As measured, SiC (2H, P63mc) at ambient pressure has a band gap of 3.2 eV.
Q: What does HSE06+D3(BJ) give for wurtzite SiC (at 6 GPa)?
A: The calculated band-gap energy is 3.1 eV.

As measured, AlN (2H, P63mc) at ambient pressure has a band gap of 6.2 eV (300 K).
Task: estimate the GW (G₀W₀@PBE) result for wurtzite AlN (at 10 GPa).
Answer: calculated band-gap energy 6.2 eV

Task: estimate the LAK result for ceria (CeO2) in Fm-3m.
Answer: harmonic mean of the directional hole effective masses 1.494 m0

Q: What does DFT (PBEsol) give for CaGaSnH in P3m1?
A: The second-order elastic constant C33 is 58.79 GPa, the second-order elastic constant C44 is 29.71 GPa, the VRH Poisson's ratio is 0.216, the longitudinal sound velocity vl (polycrystalline) is 4.320 km/s, the transverse elastic wave velocity in the polycrystal is 2.600 km/s and the Debye temperature ΘD from the average sound velocity is 317.6 K.

Task: estimate the PBE+D3(BJ) result for BaCO3 in R3m (+4.5% uniaxial strain along [0001]).
Answer: strain energy per atom 1.875 meV/atom and axial stress under uniaxial loading (tensile positive) 1.109 GPa

Task: estimate the DFT (PBEsol) result for TaAl2 in P6/mmm.
Answer: bulk elastic modulus 146 GPa

In experiments on Pd3Lu (Pm-3m), the band gap is 0 eV (a metal, no gap).
Q: What does WC give for Pd3Lu in Pm-3m?
A: The calculated band-gap energy is 0.0 eV.

Q: What does DFT (PBE) give for SiGe in Pmma (-0.5% biaxial strain in the (001) plane)?
A: The calculated lowest direct bandgap is 0.613 eV.

Task: estimate the DFT (PBEsol) result for SrCa3O4 in Pm-3m.
Answer: V/N 15 Å3/atom

Q: What does MACE-MPA-0 (machine-learned potential) give for Mg3PbS4 in Pm-3m?
A: The transverse elastic wave velocity in the polycrystal is 2.845 km/s and the Debye temperature ΘD from the average sound velocity is 343.1 K.

Q: What does DFT (PBEsol) give for ZnSiN2 in P3m1 (+1% biaxial strain in the (0001) plane)?
A: The second-order elastic constant C13 is 87.14 GPa, the second-order elastic constant C33 is 386.3 GPa, the second-order elastic constant C44 is 73.90 GPa, the strain energy per atom is 2.200 meV/atom, the average in-plane stress (σxx + σyy)/2 (tensile > 0) is 3.908 GPa and the VRH Poisson's ratio is 0.275.

Q: What does PET-OMat-S (machine-learned potential) give for TiMoC in P3m1?
A: The formation enthalpy is -0.5 eV per atom.

In experiments on NbB2 (P6/mmm), the density is 6.97 g/cm³ (hexagonal) and a = 3.1, c = 3.264 Å (C32, Nb-rich).
Q: What does DFT (PBEsol) give for hexagonal NbB2?
A: The mass density is 6.972 g/cm^3, the average nearest-neighbour interatomic distance is 2.001 angstrom, the cell parameter a is 3.096 angstrom, the cell length c is 3.285 angstrom and the ⟨d⟩ from the Nb site to its 12 NNs is 2.428 angstrom.

Task: estimate the PET-OMAD-S (machine-learned potential) result for AgAu in P4/mmm.
Answer: transverse elastic wave velocity in the polycrystal 1.589 km/s and Debye temperature ΘD from the average sound velocity 208.4 K

In the lab, ScB2 (P6/mmm) shows a Debye temperature of 550 K (calorimetric, low temperature, acoustic modes only convention, low-temperature heat capacity).
Q: What does DFT (PBEsol) give for AlB2-type ScB2 in P6/mmm?
A: The second-order elastic constant C33 is 385.1 GPa, the second-order elastic constant C44 is 194.5 GPa, the VRH Poisson's ratio is 0.121, the longitudinal sound velocity vl (polycrystalline) is 11.23 km/s, the transverse elastic wave velocity in the polycrystal is 7.369 km/s and the Debye temperature ΘD from the average sound velocity is 1121 K.

Experimentally, AlP (F-43m) has a smallest direct gap of 3.63 eV (zincblende, at zone centre, extrapolated to 0 K).
Task: estimate the HSE06@PBE result for zinc-blende AlP.
Answer: calculated lowest direct bandgap 4.147 eV